Formula & Symmetry & Case & lab value & Theory & Remark & Result \\
\hline
WNbSi4 & C2/m, #12 & (100)-oriented surface, 16.1-Å-thick slab & - & rev-vdW-DF2 & - & workfunction 4.4 eV \\
NbTaC & P3m1, #156 & - & - & PBE & - & electronic density of states near the Fermi level (within about 0.4 eV) 0.363 states/eV per atom \\
Al3GaO6 & Cm & Cd substituting for Al (site 3 of 3), 1 in 12 & Al3GaO6 (alloy, R-3c): band gap 7.88 eV (film, XPS energy-loss onset) & r2SCAN & - & computed largest eigenvalue gap in the neighborhood of the Fermi level 4.079 eV; computed HOMO-LUMO energy gap ΔEHL 0.120 eV \\
Cu2Sb-type manganese aluminum germanide & - & (100)-oriented surface, 5.8-Å-thick slab & - & PBE & - & workfunction 4.5 eV \\
AlScCO & P63mc, #186 & neutral Vac_C, 32-atom supercell & - & r2SCAN & doubtful & total spin magnetic moment of the cell 0.256 Bohr magnetons; maximum site-projected spin moment 0.048 Bohr magnetons \\
Sc2VN3 & P-3m1 & - & - & PET-MAD-S 1.6 (machine-learned potential) & - & bulk elastic modulus 244 GPa \\
SiO2 (silicon dioxide) & C2, #5 & As_O (site 3 of 5), on 1 of 16 sublattice sites & - & PBE & doubtful: it includes the strain energy of another functional's geometry & substitutional energy 5.6 eV \\
WZrN2 & P-6m2, #187 & (11-20)-oriented surface, 5.5-Å-thick slab & - & BLYP & - & electronic density of states near the Fermi level (within about 0.2 eV) 0.212 states/eV per atom \\
W2Te3Se & P3m1 & - & - & GW (G0W0 from LDA) & doubtful & computed Eg 1.0 eV \\
α-tin & Fd-3m, #227 & (110)-oriented surface, 14.1 Å film with H-terminated surfaces & bulk Sn (Fd-3m): band gap 0 eV (at an unstated temperature) & WC & doubtful: the gap is so narrow that the bands may be crossed or inverted & computed Eg^dir 0.080 eV \\
SnCuAg2 & Pm, #6 & (010)-oriented surface, 20.6-Å-thick slab & - & PBEsol & - & workfunction 4.6 eV \\
NiCoHfSi2 & C2/m, #12 & (010)-oriented surface, 7.4-Å-thick slab & - & r2SCAN+rVV10 & doubtful: it includes the strain energy of another functional's geometry & specific surface energy 2.8 J/m2 \\
Hg3PbCd2S3Se3 & P31m, #157 & - & - & LDA & - & average electron effective mass 0.06 m0 \\
NbYB4 & Pmmm, #47 & neutral Vac_Nb, 24-atom supercell & - & PBE & - & electronic density of states near the Fermi level (within about 0.4 eV) 0.225 states/eV per atom \\
InSbSeTe2 & R3m, #160 & ultrathin sheet, 2L & - & LDA & doubtful & VBM depth below vacuum 4.8 eV \\
MnP (manganese phosphide) & - & thin (001)-oriented layer, approximately 9 Å thick, with As on the outermost P sites & - & LDA (VWN) & doubtful: the cells may be in different spin or electronic states, so their differences needn't come from the stated change & magnetization M 0.5 μB per atom \\
Bi4TeSe5 & R3m & - & - & PET-MAD-S 1.6+D3(BJ) (machine-learned potential) & - & shear modulus (VRH average) 18.91 GPa; Hill-averaged Young's modulus 48.00 GPa; Voigt-Reuss-Hill Poisson ratio ν_VRH 0.269 \\
NiPt4Mo2Si5 & Pm, #6 & - & - & AM05 & doubtful: it includes the strain energy of another functional's geometry & formation enthalpy -0.5 eV atom⁻¹ \\
MnP-type PdGe & Pnma & - & a = 5.8, b = 3.5 Å (powder, X-ray diffraction, on the paper's own axes) & PBEsol & - & cell length a 5.775 Å; unit-cell edge length b 3.521 Å; lattice constant c 6.231 Å; density 9.387 g/cm³; mean NN distance 2.489 Å; minimum interatomic distance 2.489 Å \\
cubic SrF2 & Fm-3m & - & a = 5.8 Å & r2SCAN & - & cell length a 5.797 Å \\
WMoTe4 & P21/m & Sb substituting for Te (site 4 of 4), 12.5% Sb & - & LDA & - & electronic density of states near the Fermi level (within about 0.4 eV) 0.347 states/eV per atom \\
beta′-molybdenum(VI) oxide & - & - & a = 7.425 Å (neutron powder diffraction, on the paper's own axes) & PBEsol & - & cell length a 7.257 Å; unit-cell edge length b 7.649 Å; lattice constant c 10.68 Å \\
Ni2Co3Ir & P-3m1, #164 & (10-10)-oriented surface, 4.4-Å-thick slab & - & PBEsol & - & workfunction 4.9 eV \\
SnSi2Ge3 & P3m1, #156 & (11-20)-oriented surface, 4.1 Å film with H-terminated surfaces & - & PBEsol & - & E_surf with the bulk solid and H2 molecules as reference states 0.269 J/m2 \\
PtNiZn2 & - & (110) film, about 9 Å thick ({101} on the underlying tetragonal axes) & - & PBEsol & - & electronic density of states near the Fermi level (within about 0.2 eV) 0.395 states/eV per atom \\
HfO2 & Pca21 & - & HfO2 (phase not stated): density 10 g/cm³ & PBE & - & cell length a 5.268 Å; unit-cell edge length b 5.048 Å; lattice constant c 5.079 Å; density 10.35 g/cm³; mean NN distance 2.068 Å; mean nearest-neighbour (NN) distance of hafnium for a coordination number of 7 2.156 Å \\
FeCo2Ni3 & P4mm & - & - & MACE-MPA-0 (machine-learned potential) & - & formation enthalpy 0.0 eV atom⁻¹ \\
ZnCoOS & P3m1, #156 & (11-20)-oriented surface, 5.2-Å-thick slab & - & LDA & - & electronic density of states near the Fermi level (within about 0.2 eV) 0.621 states/eV per atom; spin polarisation in the vicinity of the Fermi level -99.09 %; maximum site-projected spin moment 2.469 Bohr magnetons \\
ordered In0.25Ga0.5Al0.25Sb0.25As0.75 & Cm, #8 & - & - & HSEsol & doubtful: it includes the strain energy of another functional's geometry & InGa2AlSb4–InGa2AlAs4 mixing energy (Cm endmembers as reference) 4.792 meV per atom \\
InGaAs2 & C2 & (100) surface, 21.1 Å film & - & PBE & - & specific surface energy 0.5 J/m2 \\
ordered Al0.25Ga0.75As & Cm, #8 & - & - & optB88-vdW & doubtful: it includes the strain energy of another functional's geometry & GaAs–AlAs mixing energy (P63mc endmembers as reference) 2.253 meV per atom \\
brunogeierite (iron orthogermanate) & - & - & density 5.51 g/cm³ (spinel, calculated from cell), a = 8.411 Å (spinel, normal spinel) & PBEsol & - & density 5.682 g/cm³; mean NN distance 1.875 Å; cell length a 8.342 Å; mean nearest-neighbour (NN) distance of germanium for a coordination number of 4 1.786 Å \\